Simulation summary

1. cubic Na3ScF6 (Fm-3m): WC formation energy -3.3 eV/atom
2. tetragonal CaHF (P4/nmm): PBEsol+D3 V/N 13 A^3/atom
3. rhombohedral AuInSe2 (R-3m): SevenNet-l3i5 (machine-learned potential) formation energy -0.2 eV/atom
4. rhombohedral Sc4AuAg2Cd (R-3m): DFT (r2SCAN) crystallographic density Dx 7.236 g/cm^3, average nearest-neighbor distance 2.904 angstrom, a 4.856 angstrom, lattice constant c 23.77 angstrom, ⟨dNN⟩ (Cd site, 14-fold coordination) 3.164 angstrom
5. hexagonal CsTaCl3 (P6_3/mmc): PBEsol+SOC (remark: doubtful: the k-mesh, or the interpolation on it, may be too coarse) density of electronic states g(E) within roughly 0.2 eV on either side of the Fermi level 0.076 states/eV per atom
6. tetragonal MoCuAl2 (P4/mmm), +2.4% (100) biaxial strain, out-of-plane dimension fixed: DFT (r2SCAN) density of electronic states g(E) within roughly 0.2 eV on either side of the Fermi level 0.677 states/eV per atom, mean carrier speed at the Fermi energy 3.197 10⁵ m/s, elastic strain energy 16.37 meV/atom, ⟨σ∥⟩ (tension positive) 7.523 GPa
7. trigonal Hf3S2Te4 (P3m1): vdW-DF-cx density of electronic states g(E) within roughly 0.2 eV on either side of the Fermi level 0.192 states/eV per atom
8. InTaO4 (Cmc21): hybrid DFT (HSE06) computed lowest direct bandgap 3.958 eV
9. trigonal CrVZrN3 (P3m1): SevenNet-0 (machine-learned potential) formation energy -1.0 eV/atom
10. trigonal Ni2Cu2In5Bi (P3m1): DFT (r2SCAN) formation energy 0.0 eV/atom
11. C17H15NO4 (P1): PET-OMat-S+D3(BJ) (machine-learned potential) V/N 9 A^3/atom; vs observed: volume = 10.02 Å³/atom (293 K, diffraction)
12. monoclinic ScYSe3 (P2_1/m): hybrid DFT (HSE06) (remark: without LO-TO splitting) maximum zone-center phonon frequency (no LO-TO splitting) 298 1/cm
13. cubic Ag4SbBi (F-43m): SevenNet-l3i5 (machine-learned potential) lowest zone-center optical phonon frequency (negative if imaginary) -33.38 1/cm
14. orthorhombic C2N2 (Pbca): HSE06+D3 a 6.138 angstrom, cell parameter along the b axis 7.175 angstrom, lattice constant c 6.333 angstrom, crystallographic density Dx 1.239 g/cm^3, average nearest-neighbor distance 1.153 angstrom, shortest N–neighbor distance in the first coordination shell 1.153 angstrom
15. triclinic ordered Mg0.75Zn0.25Sn0.5Si0.5O3 (P1): HSE06@PBE computed lowest direct bandgap 4.416 eV
16. CrFe3 (P63/mmc): PBEsol+DMFT long-time d-shell moment in the paramagnet (maximum over sites) 0.351 μ_B, maximum short-time (τ = 0) d-shell moment 2.000 μ_B, m*/m_band 1.500